DFT results

Compound, Symmetry, Case, experiment, Theory, Remark, Average electron effective mass [m_0]
tetragonal potassium niobium oxide, -, uniaxial [110] strain of -1.5%, -, r2SCAN+D3(BJ)-ATM, doubtful, 0.43
Ba2NF, "P-3m1, No. 164", biaxially strained by +4.5% in the (0001) plane, -, GLLB-SC, -, 0.37
Cu3NbSe2S2, Cmm2, -, -, rSCAN, doubtful, 1.10
ordered Sc0.5Al0.5N, "P4/mmm, No. 123", biaxially strained by +0.8% in the (110) plane, -, GGA-PBEsol, -, 0.20
GaAlSe3, "C2/m, No. 12", -, -, PBEsol+D3(BJ), doubtful: the gap is so narrow that the bands may be inverted, 0.07
WMoS2Te2, -, "sheet, +4.8% biaxial strain in its plane", -, GGA-PBEsol, -, 0.37
ordered In0.5Ga0.5P, "Cm, No. 8", -, "In0.5Ga0.5P (alloy, F-43m): electron mass = 0.092 m_e (film, optically detected cyclotron resonance)", GGA-PBEsol, -, 0.08
SnSi2Ge3, "Cc, No. 9", -, -, GGA-PBE, doubtful, 0.13